Calculated properties

Mg2 Pd3 Sb1 (P-3m1) by PBEsol+SOC -> cell volume per atom 16.3 Å^3/atom
γ-SrRh2As2 by rev-vdW-DF2 -> cell volume per atom 20.0 Å^3/atom
θ-MnN (I4/mmm) by DFT-r2SCAN -> cell volume per atom 9.2 Å^3/atom
Fe1 Ni2 Pt1 (P4/mmm) by DFT-HSE06 -> cell volume per atom 12.6 Å^3/atom
Ba4CaTe5 (I4/mmm), +0.8% biaxial strain in the (110) plane by PET-OMat-S (machine-learned potential) -> cell volume per atom 43.0 Å^3/atom
nickel(II) metavanadate (NiV2O6) (C2/m) by DFT-HSE06 -> cell volume per atom 12.8 Å^3/atom [experimental value: NiV2O6 (P-1): volume 10.88 Å³/atom (diffraction)]
HfV2O4 (I41/amd) by HSE03 -> cell volume per atom 10.4 Å^3/atom
TiNbCoAl5 (P4/mmm) by DFT-r2SCAN -> cell volume per atom 15.0 Å^3/atom
As1 La1 Pt1 (I4_1md), (110) biaxial strain, ε = +1.5% by HSE03 -> cell volume per atom 23.0 Å^3/atom
CdZn3Se4 (P-43m) by DFT-PBEsol -> cell volume per atom 23.7 Å^3/atom
Ag4 Pd2 Y1 (I4/mmm) by PET-OMAD-S (machine-learned potential) -> cell volume per atom 17.7 Å^3/atom
stannite copper cadmium tin sulphide (I-42m) by DFT-r2SCAN -> cell volume per atom 21.2 Å^3/atom
Li1 Rh1 Se2 (R-3m) by DFT (LDA) -> cell volume per atom 17.4 Å^3/atom
Cr1 Pd1 Pt2 (P4/mmm) by DFT-PBEsol -> cell volume per atom 14.3 Å^3/atom
ZrGeO4 (Cmmm), -1.5% biaxial strain in the (001) plane by rigid-ion Morse (force field) -> cell volume per atom 10.8 Å^3/atom [experimental value: unstrained ZrGeO4 (I41/a): volume 10.41 Å³/atom (diffraction)]
Bi1 S2 Te1 (C2) by PET-OMat-S+D3(BJ) (machine-learned potential) -> cell volume per atom 28.2 Å^3/atom
Al2 Ga1 In3 Sb6 (C2/m) by BLYP -> cell volume per atom 29.0 Å^3/atom
As1 S1 Sb3 Te5 (R3m) by SCAN+rVV10 -> cell volume per atom 29.6 Å^3/atom
In3 Ir1 La4 (Pmm2) by HSE12s -> cell volume per atom 30.7 Å^3/atom
O1 Ti6 (P-31m) by BEEF-vdW -> cell volume per atom 15.4 Å^3/atom [experimental value: volume 15.43 Å³/atom (diffraction)]
Al5 Ru1 (P4/mmm) by MACE-MPA-0 (machine-learned potential) -> cell volume per atom 15.7 Å^3/atom
Al1 Ga1 N1 P1 (P3m1) by SOGGA11 -> cell volume per atom 15.1 Å^3/atom
Al1 C1 Ta1 Ti1 (P-3m1) by BEEF-vdW -> cell volume per atom 14.2 Å^3/atom
B2 Co2 Tb1 (I4/mmm) by DFT-HSE06 (remark: not the ground state) -> cell volume per atom 11.8 Å^3/atom